Formula	Symmetry	Case	Theory	Remark	Result	observed
FeBa3Sb2O6	No. 164	-	CHGNet 0.3.0 (machine-learned potential)	-	lowest Γ-point phonon frequency excluding acoustic modes (imaginary reported as negative) -33.10 cm-1	-
Ga4Nb3	No. 71	-	SevenNet-0 (machine-learned potential)	-	volume 16.7 Å³ per atom	-
CoAg6Al	P4/mmm	-	EAM (force field)	-	volume 16.2 Å³ per atom	-
MgPb2NSb	No. 123	-	HSE06	-	theoretical E_g 0.00 eV	-
Ni3Tl2Se4	No. 69	+1.2% shear deformation between [010] and [100]	optB88-vdW	-	E(ε) − E(0) 0.172 meV/atom; shear stress τ 0.194 GPa	-
Mo3Cr	No. 225	at a pressure of 5 GPa	SevenNet-0 (machine-learned potential)	-	isotropic shear modulus μ (Hill approximation) 18.73 GPa; Young's modulus (Voigt–Reuss–Hill average) 54.88 GPa; c11 320.8 GPa; c12 231.2 GPa; c44 9.49 GPa; Voigt-Reuss-Hill Poisson ratio ν_VRH 0.465	-
Cu2ZnGeSe4 (copper zinc germanium selenide)	No. 31	biaxially strained by +0.8% in the (100) plane	HSE06	-	theoretical E_g 0.94 eV	unstrained Cu2ZnGeSe4 (I-4): band gap 1.38 eV (powder, diffuse reflectance)
AlCrLa2O6	No. 123	-	AM05	not the ground state	magnetic moment 0.30 μB/atom	-
Fe3N2	No. 167	-	HSE06	without LO-TO splitting	highest optical phonon frequency at Γ 630 cm-1	-
Hg2BeTe3	No. 36	-	PET-OMAD-S+D3(BJ) (machine-learned potential)	-	formation enthalpy -0.13 eV atom⁻¹	-
orthorhombic magnesium silicon nitride	-	at a pressure of 2 GPa	HSE06	-	lattice parameter along the a axis 5.244 Å; b lattice parameter 6.425 Å; c-axis length 4.959 Å; D_calc 3.196 g cm⁻³; average nearest-neighbor distance 1.814 Å; min. Mg–1NN distance 2.057 Å	MgSiN2 (Pna21): a = 5.271, b = 6.469, c = 4.984 Å (10 K, time-of-flight neutron powder diffraction, on the paper's own axes); MgSiN2 (Pna21) at ambient pressure: density 3140 kg/m³ (ceramic, 300 K)
AlAuTi	No. 194	biaxially strained by -0.75% in the (10-10) plane	PET-OMat-S (machine-learned potential)	-	volume 16.3 Å³ per atom	-
Ru3Cd2O8	No. 12	-	HSE06	doubtful	theoretical E_g 0.63 eV	-
Bi8Te3	No. 166	at a pressure of 2 GPa	r2SCAN	-	lattice parameter along the a axis 4.457 Å; c-axis length 65.48 Å; D_calc 9.085 g cm⁻³; average nearest-neighbor distance 3.072 Å; min. Bi–1NN distance 3.042 Å; longest Bi bond length in the first coordination shell 3.240 Å	-
C14H4Se12	No. 2	fixed C14H4S12 cell	evGW0@PBEsol	-	theoretical E_g 1.56 eV	-
VTi2S4Te2	No. 156	-	rev-vdW-DF2	-	volume 21.3 Å³ per atom	-
NiPt6Ru	No. 123	-	PBEsol	-	formation enthalpy -0.01 eV atom⁻¹	-
LaYSn2Sb2O12	P31m	+2.25% biaxial strain in the (0001) plane, other dimensions held	AM05	-	theoretical minimum direct band gap 1.925 eV	-
CdSiO3	R-3	-	TPSSh	-	theoretical E_g 3.47 eV	CdSiO3 (P21/c): band gap 5.1 eV (powder, 10 K, synchrotron UV-VUV luminescence excitation edge)
LaFe2Si	P63/mmc	-	r2SCAN	-	formation enthalpy -0.22 eV atom⁻¹	-
HgCd3S4	No. 38	(010) plane strained biaxially by +1.5%, remaining dimensions unchanged	PET-OMAD-S (machine-learned potential)	-	E(ε) − E(0) 4.658 meV/atom; mean in-plane stress (negative in compression) 1.846 GPa	-
Nb5Te2	I4/mmm	-	PBEsol+DMFT	-	maximum long-time d-shell magnetic moment in the paramagnetic phase 0.103 Bohr magnetons; max. instantaneous d moment 1.753 Bohr magnetons; quasiparticle mass enhancement 1.107	-
Zn3MgSeTe3	No. 160	fixed MgCd3SeTe3 cell	PBEsol	-	c13 7.07 GPa; c33 51.13 GPa; c44 16.41 GPa; Voigt-Reuss-Hill Poisson ratio ν_VRH 0.174; polycrystalline longitudinal elastic wave velocity v_l 3.282 km s⁻¹; S-wave velocity of the polycrystalline material 2.062 km s⁻¹	-
Al3GaIn3N7	No. 160	-	r2SCAN	-	volume 12.7 Å³ per atom	-